Calculations on CoZr3S6 (cobalt zirconium sulfide) (No. 8) with r2SCAN meta-GGA yield a density of 4.23 g/cm³, an energy above competing phases of 26 meV/atom and a cohesive energy of 5.54 eV/atom.

With r²SCAN+rVV10, we obtain for VSe (R-3m) a bulk modulus of 88 GPa.

Calculations on Cd2NiO3 (cadmium nickel oxide) (No. 164) with r²SCAN+U yield a shear modulus of 64 GPa and a Young's modulus of 170 GPa.

Calculations on P2O5 (Fdd2) with the RPA on formation and cohesion (on r²SCAN's orbitals) yield a formation energy by the RPA of -2.08 eV per atom and a cohesive energy by the RPA of 4.79 eV per atom. In experiments on P2O5 (Fdd2), the formation enthalpy is -3096 kJ/mol for P4O10 (orthorhombic, 298 K). In experiments on P4O10 (phase not stated), the cohesive energy is 6734.3 kJ/mol (298 K).

Calculations on TiVI6 (P42/m) with r²SCAN+U+rVV10 yield a volume of 37 Å³/atom.

Calculations on Cs3RbAu4 (P63/mmc) with r2SCAN meta-GGA yield a volume of 58 Å³/atom.

Calculations on Zr3Co3GaGe2 (zirconium cobalt gallium germanide) (No. 189) with r2SCAN meta-GGA yield a net magnetic moment of 0.0 μB/atom.

Calculations on Mn3Al2Si4 (Cmcm) with r2SCAN meta-GGA yield a net magnetic moment of 0.0 μB/atom.

Calculations on Fe2O(O2)2 (Imm2) with r²SCAN+U yield a bulk modulus of 113 GPa.

With r2SCAN meta-GGA, we obtain for InTaF3 (P-3) a volume of 19 Å³/atom.

Calculations on a (20-21) slab of Nb4Mn6CoSi (niobium manganese cobalt silicide) (No. 164) (spin-restricted) with DFT (PBEsol) yield a surface energy of 3.2 J/m2.

Calculations on a (100) slab of Cu2GeSb2S6 (No. 111) with r²SCAN+rVV10 yield a surface energy of 0.4 J/m2.

Calculations on La8Zr5Tc3O28 (R-3m) with HSE06 hybrid DFT yield a calculated least direct gap of 3.14 eV.

Calculations on Mo3ReO12 (molybdenum rhenium oxide) (No. 157) with r²SCAN+U yield a bulk modulus of 123 GPa.

Calculations on Li7O3 (P4/nmm) with r2SCAN meta-GGA yield a formation energy of -1.8 eV/atom.

Calculations on BaZnPtTe3 (barium zinc platinum telluride) (No. 31) with r2SCAN meta-GGA yield a net magnetic moment of 0.0 μB/atom.

With r2SCAN meta-GGA, we obtain for Pa2InSb (I4/mmm) a net magnetic moment of 0.7 μB/atom.

With HSE06 hybrid DFT, we obtain for Ra2PbMoO6 (C2/m) a calculated least direct gap of 2.40 eV, a density of 8.56 g/cm³ and an energy above competing phases of 78 meV/atom.

With r²SCAN+rVV10, we obtain for AlGe5Bi2 (R-3m) a net magnetic moment of 0.0 μB/atom.

Calculations on MnFe2O4 (Cmcm) with r²SCAN+U yield a volume of 10 Å³/atom. Measurements on MnFe2O4 (Fd-3m) find a volume of 10.96 Å³/atom (diffraction).

Calculations on La5Si3O (No. 140) with r2SCAN meta-GGA yield a volume of 26 Å³/atom.

Calculations on SbI2Cl (Pnma) with r²SCAN+rVV10 yield a volume of 38 Å³/atom.

With DFT (PBEsol), we obtain for TiNbFe2 (Fm-3m) a volume of 13 Å³/atom.

Calculations on NaBaAlWO6 (No. 131) with HSE06 hybrid DFT yield a calculated least direct gap of 3.88 eV.